How well do first-principles methods describe NaAlSi (P4/nmm)?

Resistivity at 300 K: calculated: r²SCAN 139.7 μΩ cm | expt.: 1660 μΩ cm (tetragonal anti-PbFCl type, in the basal plane, 300 K, electrical transport)